1. Bi11MnF36 (space group C2): r2SCAN0 formation energy from the elements -2.60 eV/atom
2. CrGe₂ (space group P6₂22, #180): r²SCAN modulus of elasticity in shear 58 GPa, E-modulus 134 GPa
3. BGdNi₃Zn (space group P6/mmm, #191): r²SCAN bulk modulus 150 GPa
4. NaCuO2 (space group C2/m), (10-1) surface: r²SCAN E_vac − E_VBM 5.59 eV
5. BiLa₃O₆ (space group P2₁/m, #11): r²SCAN (remark: with spin-orbit coupling) energy relative to the most stable decomposition products 47 meV/atom
6. Mn₂RhTi₃ (space group P4/mmm, #123): r²SCAN maximum atomic magnetic moment μ_max 1.09 μB, saturation magnetization 0.09 T, Fermi-level spin polarization magnitude 64 %
7. LiIrGe4 (space group I4/mcm): r2SCAN+rVV10 modulus of elasticity in shear 88 GPa, E-modulus 207 GPa
8. AlCo₂Fe₂ (space group R3̄m, #166), (011̄5)-oriented surface: r²SCAN (remark: on (01−15), O next to Fe, H to Co and Fe) r2SCAN E_act for H₂O_ads dissociation 0.64 eV, r²SCAN barrier height E_b for dissociative chemisorption of gaseous H₂O 0.08 eV, TS energy for H₂O bond scission calculated with the r2SCAN meta-GGA 0.078 eV
9. InRh₂Te (space group P2₁/c, #14), (110)-oriented surface: r²SCAN γ_surf 0.98 J m-2
10. Al₂Ba₂F₁₁K (space group I4/mmm, #139): HSE06 calculated direct band gap 9.56 eV
11. Hf₂IrMn (space group Fm3̄m, #225): r²SCAN cell volume per atom 16.5 Å^3/atom
12. V2FeSi (space group Ama2), (100) surface: r²SCAN γ_surf 2.53 J m-2
13. Sc3HgS (space group Pnma): r2SCAN+rVV10 (remark: the magnetic order is undecided) maximum atomic magnetic moment μ_max 0.12 μB, saturation magnetization 0.06 T, Fermi-level spin polarization magnitude 18 %
14. CuIn3As2Se2 (space group P-4m2): r²SCAN mean surface energy of the equilibrium morphology 0.40 J m-2, proportion of the equilibrium particle surface occupied by the dominant facet type 50 %, equilibrium morphology flatness 2.222, crystal elongation from the Wulff construction 1, equilibrium morphology sphericity 0.81, E_f of a 5 nm nanoparticle -0.367 eV/atom
15. AlAsO4 (space group P3121): r2SCAN+rVV10 formation energy from the elements -2.21 eV/atom; vs experimental value: formation enthalpy -1431.1 kJ/mol (298.15 K)
16. Ga₂STe (space group P6̄m2, #187): r2SCAN+rVV10 cell volume per atom 25.8 Å^3/atom
17. BRuSr (space group P4/nmm, #129), (001)-oriented surface: the study of adsorption in HSE06+D4 (starting from r2SCAN's structures) H* adsorption energy ΔE_ads (hybrid DFT, HSE06+D4) -0.52 eV
18. Mg₄Se₃Te (space group Pmn2₁, #31): r2SCAN+rVV10 bulk modulus 47 GPa
19. Ba2Ga7Sn (space group P4mm): r2SCAN+rVV10 modulus of elasticity in shear 33 GPa, E-modulus 82 GPa
20. MgPd (space group P4/mmm, #123), (110)-oriented surface: r²SCAN γ_surf 1.26 J m-2
21. AgIr₂O₆ (space group P3̄1m, #162), ion: Ag, by: vacancy, directions: 1: r2SCAN (on a learned potential's structures, which DFT didn't relax again where its forces were small, with any size correction from that potential's own relaxations) V_Ag hopping barrier E_mig for the easiest percolating pathway 2.18 eV
22. CrFe₃O₁₆V₄ (space group P2/m, #10): r2SCAN+U mass per unit volume 3.97 g/cc, energy relative to the most stable decomposition products 4 meV/atom
23. okayamalite (B₂Ca₂O₇Si), (201)-oriented surface: r²SCAN E_vac − E_VBM 6.48 eV
24. GeLi₂MgTe₄ (space group I4̄, #82): HSE06 calculated direct band gap 2.14 eV, calculated SOC-corrected band gap 1.67 eV
25. MgAl(HPO4)(PO4)·2H2O (space group P21): r2SCAN+rVV10 Debye-averaged speed of sound 4.08 km/s, highest acoustic velocity v_max over all propagation directions 6.70 km/s, slowest speed of sound in any crystal direction 3.24 km/s, characteristic acoustic impedance of the polycrystalline material 15.5 MRayl, Cahill minimum thermal conductivity κ_min at 300 K 1.36 W/(m·K)
26. In2MoO6 (space group P42/mnm): the study of doping limits (r2SCAN+rVV10, against HSE06's band edges) n-type doping limit below the conduction band minimum -0.54 eV, p-type Fermi level limit above E_v 2.05 eV
27. Ca3WO6 (space group P21/c): HSE06 cell volume per atom 12.9 Å^3/atom; vs experimental value: volume 12.91 Å³/atom (diffraction)
28. Ba₂FeO₅Y (space group P2₁/c, #14), V_Fe⁰, Fe-rich: r2SCAN+U defect formation enthalpy ΔH_f 6.77 eV
29. C₂SiV₃ (space group P6₃/mmc, #194): r²SCAN modulus of elasticity in shear 132 GPa, E-modulus 333 GPa
30. B₃Mn₂ (space group Cmcm, #63): r²SCAN formation energy from the elements -0.35 eV/atom
31. LiNiSb2 (space group P-3m1), (10-13) surface, no spin: r²SCAN work function Φ 3.84 eV
32. ThNi3Si2 (space group Imma): r²SCAN mass per unit volume 8.89 g/cc, energy relative to the most stable decomposition products 123 meV/atom, cohesive energy per atom 5.51 eV/atom, density of states at the Fermi energy 0.62 per eV per atom